DFT results

the study of adsorption in the RPA (on RPBE's orbitals and structures) predicts that the (0001) surface of Ni3Ga2GeSi3 (space group P3m1) (sites: 2) has an energy of on-top H relative to its most favourable other adsorption site in the random phase approximation of -0.09 eV and a ΔE_RPA(top − best non-top site) for CO of -0.19 eV. DFT-r2SCAN predicts that KSr7Ir4Ta4O24 (space group P-4) has a mean atomic volume of 12.6 Å³ per atom. r²SCAN+rVV10 predicts that tetragonal CsNaHf₂Ta₃₂Bi₄ (space group P4/mmm) has a D_calc of 14.95 g/cm^3, a formation energy ΔE_cp relative to the most competing phases of 56 meV/atom, an E_coh of 7.33 eV atom⁻¹ and a DOS(E_F) of 1.05 per eV per atom. DD-r²SCANH with spin-orbit coupling predicts that orthorhombic Cs₃Cu₂Cl₅ (space group Pnma) has a DD-r²SCANH E_g(min. direct) − E_g(fundamental) of 0.00 eV. DFT-r2SCAN gives Ta4Ag (space group C2/m) a D_calc of 15.40 g/cm^3, an E_coh of 6.91 eV atom⁻¹ and a DOS(E_F) of 0.97 per eV per atom. DFT-r2SCAN predicts that parakeldyshite (Na2ZrSi2O7) (space group P-1) has a bulk modulus B_0 of 60 GPa. DFT-HSE06 predicts that tetragonal MgBeSi₂P₄ (space group I4̄) has a mean atomic volume of 18.7 Å³ per atom. DFT-r2SCAN predicts that rhombohedral RbBa₃NbO₆ (space group R3̄c) has a shear elastic modulus of 35 GPa and a Young's modulus (Y) of 90 GPa. In experiments on Ta2S (Pbcm), the volume is 17.35 Å³/atom (diffraction). r²SCAN+rVV10 gives tetragonal Ta₂S (space group P4/mmm) a mean atomic volume of 17.0 Å³ per atom. DFT-r2SCAN gives triclinic NaYMnWO₆ (space group P1̄) a D_calc of 6.32 g/cm^3, a formation energy ΔE_cp relative to the most competing phases of 41 meV/atom and an E_coh of 6.01 eV atom⁻¹. DFT-r2SCAN gives tetragonal Fe₈BeBAs₄ (space group I422) a ⟨γ⟩_Wulff of 0.78 J/m2, an area fraction of the dominant facet family in the Wulff shape of 78 %, a flatness of the equilibrium crystal habit of 1, an elongation of the equilibrium morphology of 2.02, an equilibrium morphology sphericity of 0.79 and a formation energy E_f of 5 nm NPs of -0.009 eV atom⁻¹. DFT-r2SCAN predicts that hexagonal NdPtPb (space group P6̄2m) has a shear elastic modulus of 44 GPa and a Young's modulus (Y) of 116 GPa.